Computed values

Calculations on TiIr [Pm-3m] with r2SCAN yield a volume per atom of 14.9 Å3/atom. Measurements on TiIr (P4/mmm) find a volume of 15.21 Å³/atom (diffraction).
Calculations on MoRh₆Ga [P4/mmm] with PBEsol yield a volume per atom of 13.7 Å3/atom.
With r2SCAN, we obtain for LaTiZnGe₂ [I4̄m2] a volume per atom of 20.3 Å3/atom.
With HSE06, we obtain for SrCu₂SiS₄ [I4̄2m] ((001) plane strained biaxially by +2.4%) a volume per atom of 20.1 Å3/atom.
With WC, we obtain for Sr4SnTe5 [I4/mmm] (-0.75% uniaxial strain along [001]) a volume per atom of 35.1 Å3/atom.
Calculations on MgCdInBi [Pmmm] (-0.8% uniaxial strain parallel to [001]) with PBEsol yield a volume per atom of 24.7 Å3/atom.
Calculations on trirutile magnesium ditantalate (-0.8% uniaxial strain parallel to [110]) with MACE-MPA-0+D3(BJ) (machine-learned potential) yield a volume per atom of 11.5 Å3/atom. In experiments on unstrained MgTa2O6 (P42/mnm), the volume is 11.38 Å³/atom (diffraction).
With LAK, we obtain for Ba₂Sc₂O₅ [P4/mmm] a volume per atom of 16.2 Å3/atom.
Calculations on TiNb₂MoN₄ [Pmm2] with rVV10 yield a volume per atom of 10.6 Å3/atom.
With PBEsol, we obtain for MoSiGe [P3₂12] ((0001) plane strained biaxially by +0.75%) a volume per atom of 14.2 Å3/atom.
With HSE06, we obtain for Ta2W3Ti2 [R-3m] a volume per atom of 16.5 Å3/atom.
With HSE06, we obtain for Ti₈PbGe₃ [Imm2] (at 5 GPa) a volume per atom of 15.7 Å3/atom.
Calculations on trigermanium tetranitride [I4̄3d] with PET-OMat-S (machine-learned potential) yield a volume per atom of 11.6 Å3/atom.
Calculations on CoCuPt₈ [Cmmm] with EAM (force field) yield a volume per atom of 14.2 Å3/atom.
Calculations on PdSi₂ [Fm3̄m] with PET-OMAD-S (machine-learned potential) yield a volume per atom of 15.9 Å3/atom.
Calculations on In₂PSb [C2/m] with HISS yield a volume per atom of 23.8 Å3/atom.